Within optB88-vdW, Ge3 N8 Si1 Sn2 in R3m (-0.75% strain applied along the [0001] axis) is found to have a calculated bandgap of 1.62 eV. Ca1 Cd1 H1 P1 in R-3m was studied in DFT-r2SCAN, where its calculated bandgap equals 1.33 eV. Within HSE12s, Sc3SbSe2 in Immm (at 0.5 GPa) is found to have a calculated bandgap of 0.00 eV. Within DFT-r2SCAN, TaTi3Co2 in Fmm2 is found to have a calculated bandgap of 0.00 eV. tin sulfide (Sn<sub>2</sub>S<sub>5</sub>) in C2/m was studied in DD-r2SCANH+SOC, where its calculated bandgap equals 1.53 eV. Within DFT-HSE06, magnesium silicide (Mg<sub>2</sub>Si) in Fm-3m (+1.2% strain applied along the [001] axis) is found to have a calculated bandgap of 0.53 eV. In experiments on unstrained Mg2Si (Fm-3m), the band gap is 0.77 eV (extrapolated to 0 K). Within r2SCAN+D4, Na3 S4 Sb1 in I-43m is found to have a calculated bandgap of 2.41 eV. magnesium mercury oxide (Mg<sub>2</sub>HgO<sub>3</sub>) in P4/nmm was studied in DFT-HSE06, where its calculated bandgap equals 0.00 eV. Within PBE0, scandium indium yttrium nitride (Sc<sub>3</sub>InYN<sub>5</sub>) in Imm2 is found to have a calculated bandgap of 2.30 eV. copper tin oxide (Cu<sub>2</sub>SnO<sub>2</sub>) in C2/c was studied in HISS, where its calculated bandgap equals 2.03 eV. the Ti-Pt-In compound TiPt<sub>2</sub>In in Fm-3m was studied in DFT-r2SCAN, where its calculated bandgap equals 0.00 eV. Within DFT-HSE06, hexagonal MoTe<sub>2</sub> (shear strain of +1.2% between the [11-20] and [0001] directions) is found to have a calculated bandgap of 1.20 eV. Measurements on unstrained MoTe2 (2H, P63/mmc) find a band gap of 1.0 eV (bulk, indirect). barium lanthanum tantalum oxide (Ba<sub>2</sub>LaTaO<sub>6</sub>) in C2/m was studied in RS-DDH, where its calculated bandgap equals 5.73 eV. Within r2SCAN+rVV10, Pb2BiNbO6 in C2/m is found to have a calculated bandgap of 1.98 eV. the Re-Co-Al compound Re<sub>2</sub>CoAl<sub>3</sub> in P4/mmm was studied in r2SCAN+SOC, where its calculated bandgap equals 0.00 eV. Within PBEsol+SOC, the Ti-Co-Al compound TiCo<sub>2</sub>Al<sub>2</sub> in I4/mmm (2 GPa) is found to have a calculated bandgap of 0.00 eV. spinel ZnGa<sub>2</sub>O<sub>4</sub> was studied in TASK, where its calculated bandgap equals 4.18 eV. Within DFT-r2SCAN, La1 S3 Te1 Tl2 Y1 in Pm is found to have a calculated bandgap of 1.80 eV. sodium gallium sulfide (NaGaS<sub>2</sub>) in P-3m1 (using the NaInS<sub>2</sub> cell parameters) was studied in DFT-HSE06, where its calculated bandgap equals 2.36 eV. S1 Te3 W2 in Cm was studied in DD-PBE0, where its calculated bandgap equals 0.66 eV. Within DFT-HSE06, the Sr-Ca-Mg compound SrCa<sub>4</sub>Mg in P4/mmm is found to have a calculated bandgap of 0.00 eV. Within HSE12+SOC, titanium vanadium molybdenum nitride (Ti<sub>2</sub>VMoN<sub>4</sub>) in P-6m2 is found to have a calculated bandgap of 0.00 eV. Within DFT-HSE06, scandium gallium aluminum nitride (Sc<sub>2</sub>GaAlN<sub>4</sub>) in I-4 is found to have a calculated bandgap of 3.98 eV. BaCa2Zn3O3S3 in R3 was studied in DFT-HSE06, where its calculated bandgap equals 3.79 eV. Within PBEsol+SOC, manganese selenide (MnSe<sub>2</sub>) in P-3m1 (using the MnS<sub>2</sub> cell parameters) is found to have a calculated bandgap of 0.00 eV. Within HSE12s, indium gallium aluminum nitride (In<sub>2</sub>GaAlN<sub>4</sub>) in P3m1 is found to have a calculated bandgap of 1.67 eV. Within RS-DDH, B1 Ga3 P3 Sb1 in Amm2 (using the Al<sub>3</sub>BP<sub>3</sub>Sb cell parameters) is found to have a calculated bandgap of 1.36 eV. Within DFT-HSE06, copper gold bismuth selenide (Cu<sub>2</sub>AuBiSe<sub>4</sub>) in I-42m is found to have a calculated bandgap of 0.00 eV. zirconium ruthenium silicide (Zr<sub>2</sub>RuSi<sub>2</sub>) in Immm (-0.5% strain applied along the [001] axis) was studied in r2SCAN+SOC, where its calculated bandgap equals 0.00 eV. Within DFT (LDA), cesium sodium oxide (CsNaO) in P4/nmm (remark: doubtful: it relaxed to a cell whose proportions differ from the given one's by over 8%) is found to have a calculated bandgap of 2.53 eV. Within DFT-PBEsol, C1 Si1 in P4<sub>2</sub>/mnm (-1% strain applied along the [100] axis) is found to have a calculated bandgap of 1.92 eV. In experiments on unstrained C1 Si1 (hexagonal, P63mc), the band gap is 2.86 eV (single crystal, 300 K, indirect, optical absorption). As1 Ga1 Se3 Te1 in P1 was studied in DFT-PBEsol, where its calculated bandgap equals 0.85 eV.